Q: What does BLYP give for Li$_2$MoO$_3$(TeO$_3$) [P2$_1$/c]?
A: The unit cell dimension a is 5.477 angstrom, the b-axis length is 13.698 angstrom, the lattice parameter c is 8.599 angstrom and the lattice angle β is 124.22 °.

When Mn2Al3Si3O11(OH)3 (P21/m) is measured, the volume is 9.33 Å³/atom (diffraction).
Q: What does GGA-PBE give for sursassite (Mn$_2$Al$_3$Si$_3$O$_{11}$(OH)$_3$)?
A: The atomic volume is 9 Å³/atom.

Experiment gives Li2BeF4 (R-3) a volume of 10.82 Å³/atom (diffraction).
Q: What does revPBE+D3 give for phenakite-type FLiBe?
A: The atomic volume is 11 Å³/atom.

Q: What does HSE give for α-ThSi2-type lanthanum disilicide [I4$_1$/amd]?
A: The atomic volume is 22 Å³/atom.

As measured, LuCo3B2 (P6/mmm) has a = 4.959, c = 3.035 Å (diffraction).
Task: estimate the B3LYP result for lutetium cobalt boride (LuCo$_3$B$_2$) [P6/mmm].
Answer: unit cell dimension a 5.056 angstrom and lattice parameter c 2.933 angstrom

Task: estimate the HISS result for calcium zinc phosphide (CaZn$_2$P$_2$) [P$\bar{3}$m1] (on the r2SCAN structure).
Answer: calculated minimum direct band gap 2.29 eV

In experiments on NiTe2 (P-3m1), the volume is 22.94 Å³/atom (diffraction).
Task: estimate the vdW-DF-cx result for melonite (nickel ditelluride).
Answer: atomic volume 22 Å³/atom

In experiments on Ru2Ge3 (P-4c2), the volume is 14.76 Å³/atom (diffraction).
Task: estimate the r²SCAN+rVV10 result for Ru2Ge3 [P-4c2].
Answer: atomic volume 15 Å³/atom

Task: estimate the r²SCAN result for lithium barium fluoride [Pm$\bar{3}$m].
Answer: atomisation energy per atom 5.05 eV atom⁻¹

In experiments on CsSmCdSe3 (Cmcm), the band gap is 2.47 eV (single crystal, (010) face).
Q: What does G₀W₀@r²SCAN give for cesium samarium cadmium selenide (CsSmCdSe$_3$) [Cmcm] (on the r2SCAN+rVV10 structure) (remark: 4f levels left out)?
A: The calculated minimum direct band gap is 3.63 eV.

Measurements on SrZrO3 (Pnma) find a = 4.101 Å (perovskite, on the paper's own axes).
Q: What does r²SCANh give for orthorhombic strontium zirconate [Pnma]?
A: The unit cell dimension a is 5.828 angstrom, the b-axis length is 8.193 angstrom and the lattice parameter c is 5.783 angstrom.

Q: What does vdW-DF2 give for the Ni-Ti-Sn compound Ni$_2$TiSn [Fm$\bar{3}$m]?
A: The magnetic moment is 0.0 Bohr magnetons per atom.

When Rh2MnGe (Fm-3m) is measured, a = 5.993 Å (L21, 298 K).
Task: estimate the r²SCAN+D3 result for Heusler Rh$_2$MnGe [Fm$\bar{3}$m].
Answer: unit cell dimension a 6.009 angstrom

In experiments on RbI (Fm-3m), the band gap is 6.37 eV.
Q: What does G₀W₀@r²SCAN give for rock-salt rubidium iodide (on the r2SCAN+rVV10 structure)?
A: The calculated minimum direct band gap is 6.53 eV.

Experiment gives Cu3Au (Pm-3m) a bulk modulus of 152 GPa.
Q: What does r²SCAN+rVV10 give for L12 Cu3Au [Pm-3m]?
A: The incompressibility is 171 GPa.

In experiments on MnIrSn (F-43m), a = 6.182 Å (diffraction).
Q: What does RPBE give for half-Heusler MnIrSn?
A: The unit cell dimension a is 6.199 angstrom.